Calculated properties

With EAM (force field), we obtain for Zr6Ti4AgAu (I4/mmm, tetragonal) (remark: without LO-TO splitting) a top zone-centre optical mode of 243 1/cm.
Calculations on ZrNi2Sn (P63/mmc, hexagonal) with HSE06 yield a formation energy of -0.58 eV/atom.
Calculations on D022-Mn3Ga (under uniaxial strain of -2% in the [001] direction) with PBEsol yield a minimum optical phonon frequency ω_min at the Γ point (imaginary modes negative) of 165.3 1/cm.
With MS1, we obtain for MgTiRhAl (F-43m) a direction-averaged hole mass mh (harmonic mean) of 0.926 mₑ.
With LDA, we obtain for Ta2Si3C5 (P3m1, trigonal) (uniaxially strained by -2.25% along [0001], zero transverse strain) a DOS within ~0.2 eV of EF of 0.287 states/eV per atom.
Calculations on L12 Ni3Fe with HSE06 yield a DOS within ~0.2 eV of EF of 0.171 states/eV per atom, a spin polarization ratio near the Fermi energy of 29.39 % and a maximum local spin moment of 3.569 Bohr magnetons. In the lab, it shows an ordered moment of 3 μB (for Fe, ordered alloy, approximate value, neutron scattering).
With PBEsol, we obtain for LaTeO3F (P-1, triclinic) (under uniaxial strain of +1% in the [100] direction) a calculated direct band gap of 3.554 eV.
Calculations on LaCoZnGa2 (I-4m2, tetragonal) with PBEsol yield a formation energy of -0.38 eV/atom.
Calculations on CaTi2Ga4 (I4/mmm, tetragonal) with vdW-DF3-opt2 (remark: doubtful: the average over energy may be far from the value at the Fermi level itself, and can even change the other way) yield a DOS within ~0.2 eV of EF of 0.798 states/eV per atom.
Calculations on Hg2Zn3S5 (R3m, rhombohedral) with PBE0 yield an elastic tensor component C33 of 129.9 GPa, an elastic tensor component C44 of 22.70 GPa, a Poisson's ratio (Hill) of 0.332, a polycrystalline longitudinal sound velocity of 4.233 km/s, a transverse wave speed cT in a polycrystalline solid of 2.123 km/s and a Debye temperature from elastic constants of 252.3 K.
With LDA, we obtain for BaIrRhP2 (I-4m2, tetragonal) a DOS within ~0.2 eV of EF of 0.529 states/eV per atom.
Calculations on NiCu3Ag2 (P-3m1) with rev-vdW-DF2 yield a calculated energy band gap of 0.00 eV.
With LDA, we obtain for CsCl-type KH (+1.2% (001) biaxial strain) a total energy per atom referenced to zero strain of 0.939 meV per atom and a mean biaxial stress (tension positive) of 0.719 GPa.
With r²SCAN+SOC, we obtain for monoclinic Nb6C5 a calculated energy band gap of 0.00 eV. When Nb6C5 (phase not stated) is measured, the band gap is 0 eV (a metal, no gap).
Calculations on LaAlSe2 (P21) with r2SCAN yield a volume per atom of 25.2 A^3/atom.
Calculations on ScY2AlN4 (I-4) with TASK yield a calculated direct band gap of 3.412 eV.
Calculations on Sn3Pb2Si3 (Amm2, orthorhombic) with HISS yield a calculated energy band gap of 0.00 eV.
With PBEsol, we obtain for Li2AgAuTiS4 (I222) (remark: without LO-TO splitting) a top zone-centre optical mode of 414 1/cm.
Calculations on Pd2InHf (P4/mmm, tetragonal) with HISS yield a DOS within ~0.2 eV of EF of 0.310 states/eV per atom and a Fermi velocity averaged over the Fermi surface of 5.811 10⁵ m/s.
Calculations on CrAg5 (Cmmm, orthorhombic) with HSE06 yield a volume per atom of 17.7 A^3/atom.
With PET-MAD-S 1.6 (machine-learned potential), we obtain for Nb2Ru5Ir (Amm2) a formation energy of -0.31 eV/atom.
Calculations on Pb5C4Ge (I-4m2, tetragonal) with PET-MAD-S 1.6 (machine-learned potential) yield a volume per atom of 21.3 A^3/atom.
With PET-OMat-S (machine-learned potential), we obtain for chalcopyrite CuGaTe2 an average lattice thermal conductivity at 300 K of 8.013 W/m-K, a lattice thermal conductivity perpendicular to the c axis at 300 K of 8.105 W/m-K, a c-axis component of the lattice thermal conductivity tensor at 300 K of 7.828 W/m-K and an average κL at 300 K (isotopically pure) of 8.152 W/m-K. Experiment gives it a thermal conductivity of 0.064 W/(cm K) (chalcopyrite), a thermal conductivity of 5.5 W/(m K) (polycrystal, 97% dense, 300 K, absolute steady-state method) and a thermal conductivity of 6.7 W/(m K) (300 K, less the electrons' part, lattice part).
Calculations on SnSi2 (Imma, orthorhombic) with rSCAN yield a DOS within ~0.2 eV of EF of 0.078 states/eV per atom.
With r2SCAN, we obtain for LiNbO3-type ZnTiO3 (R3c) (-1.6% uniaxial strain along [1-100]) an average lateral strain of 0.555 %.
With PET-OMat-S (machine-learned potential), we obtain for LaPdIn2Si (Imm2) a minimum optical phonon frequency ω_min at the Γ point (imaginary modes negative) of 35.71 1/cm.
With r²SCAN+rVV10, we obtain for Sc2PdAu (P4/mmm, tetragonal) a DOS within ~0.2 eV of EF of 0.685 states/eV per atom and a Fermi velocity averaged over the Fermi surface of 5.664 10⁵ m/s.
Calculations on K (Im-3m, cubic) (-2% (001) biaxial strain) with r2SCAN yield an electron-phonon resistivity at 300 K of 3.5 μΩ·cm. Measurements on unstrained K (Im-3m) find a resistivity of 7.14 μΩ cm (printed as conductivity).
Calculations on Ba2Au (P-3m1, trigonal) (shear strain of +1.5% between the [11-20] and [0001] directions) with r2SCAN (remark: without LO-TO splitting) yield a top zone-centre optical mode of 85 1/cm.
Calculations on MgHgZn2Te4 (I-42m) with PET-OMat-S+D3(BJ) (machine-learned potential) yield a minimum optical phonon frequency ω_min at the Γ point (imaginary modes negative) of 33.95 1/cm, an average lattice thermal conductivity at 300 K of 2.331 W/m-K, a lattice thermal conductivity perpendicular to the c axis at 300 K of 2.529 W/m-K, a c-axis component of the lattice thermal conductivity tensor at 300 K of 1.935 W/m-K and an average κL at 300 K (isotopically pure) of 2.359 W/m-K.
Calculations on Ca2PtN2 (I4/mmm, tetragonal) with r2SCAN yield a volume per atom of 16.0 A^3/atom.
With PBEsol, we obtain for Mo6RhAl (Pm-3, cubic) an electron-phonon resistivity at 300 K of 78.7 μΩ·cm.